Computed values

Task: estimate the r2SCAN+rVV10 result for the lanthanum nickel oxide LaNiO₂ (space group P4/mmm, #123).
Answer: DOS near EF (about ±0.4 eV) 0.541 states/eV per atom and maximum atom-resolved spin moment 0.940 μB

Q: What does r²SCAN give for a (110) slab of Nb-Rh-Al compound NbRh₂Al₃ (space group P4/mmm, #123) (t_film = 10.4 Å)?
A: The E_surf is 2.04 J/m2.

Task: estimate the PBEsol result for a Si dopant on a Ga site (site 2 of 2) in cadmium gallium oxide CdGa₄O₇ (space group C2/c, #15) (1 of 8 replaced).
Answer: ΔE_sub -1.63 eV

Q: What does HSE06+D3(BJ) give for a neutral Ti antisite on the Pt site (site 1 of 2) in titanium platinum telluride TiPt₃Te₈ (space group P-3m1, #164) (supercell of 36 atoms)?
A: The DOS near EF (about ±0.4 eV) is 0.382 states/eV per atom.

Task: estimate the PBEsol result for the manganese mercury telluride MnHgTe₂ (space group R-3m, #166).
Answer: net magnetic moment μ 0.78 Bohr magnetons per atom

Task: estimate the rev-vdW-DF2 result for the titanium tantalum molybdenum sulfide Ti₂TaMoS₈ (space group Imm2, #44).
Answer: DOS near EF (about ±0.4 eV) 0.446 states/eV per atom

Q: What does HSE06 give for a Ga dopant on a Bi site in Bi₄Si₃O₁₂ (space group I-43d, #220) (1 of 8 replaced)?
A: The calculated widest band gap in the vicinity of the Fermi level is 4.537 eV and the calculated E_LUMO − E_HOMO is 4.537 eV.
As measured, undoped Bi4Si3O12 (I-43d) has an optical gap of 4.35 eV (single crystal, transmission cut-off wavelength).

Task: estimate the r2SCAN+D3(BJ)-ATM result for the (010) surface of ScNbO4 (space group C2/c) (15.7 Å film) (remark: doubtful: the cells may differ in a second way, such as a distortion that only some of them made, so their differences needn't come from the stated change).
Answer: IP 7.21 eV

Task: estimate the PBEsol result for a film, in (100) orientation, of Ba-Pd-In-Sn compound BaPdInSn₂ (slab thickness of about 10 Å, surface indexed in the ordered cell).
Answer: lattice parameter along the a axis 4.846 Å, unit-cell edge length b 11.24 Å, mean nearest-neighbor separation 2.831 Å and z_max − z_min of the atomic positions 7.510 Å

Task: estimate the SCAN+rVV10 result for a (0001) slab of Sr-Pt-Au compound Sr₄Pt₂Au (space group R-3m, #166) (t_film = 8.5 Å).
Answer: DOS near EF (about ±0.2 eV) 0.444 states/eV per atom

Q: What does MACE-MPA-0 (machine-learned potential) give for Pt2Ni5 (space group C2/m)?
A: The frequency of the lowest Γ-point optical mode (negative values denote imaginary frequencies) is 94.96 cm⁻¹.

Task: estimate the r²SCAN result for a (100) slab of lanthanum cobalt nickel phosphide LaCoNiP₂ (space group I-4m2, #119) (t_film = 7.6 Å).
Answer: work function φ 3.91 eV

Task: estimate the TPSS result for a neutral missing Al atom (site 1 of 2) in ordered AlTa₀.₅Nb₀.₅O₄ (space group C2, #5) (pure-element reservoirs, 24-atom supercell) (remark: doubtful: it includes the strain energy of another functional's geometry).
Answer: E_form 12.00 eV

Task: estimate the r2SCAN+SOC result for a W dopant on a vanadium site in zircon-type GdVO₄ (x_W = 25%) (remark: doubtful).
Answer: total spin magnetic moment of the cell 27.29 μB, maximum atom-resolved spin moment 6.698 μB and magnitude of the largest atomic orbital magnetic moment 0.114 μB

Task: estimate the PET-OMat-S (machine-learned potential) result for a neutral missing Pd atom in palladium thallium hydride Pd₃TlH (space group Pm-3m, #221) (pure-element reservoirs, 40-atom supercell).
Answer: E_form 0.77 eV

Task: estimate the PBEsol result for Sr substituting for Ba in Ba2AuSb (space group P4/mmm) (6.25% Sr).
Answer: DOS near EF (about ±0.4 eV) 0.391 states/eV per atom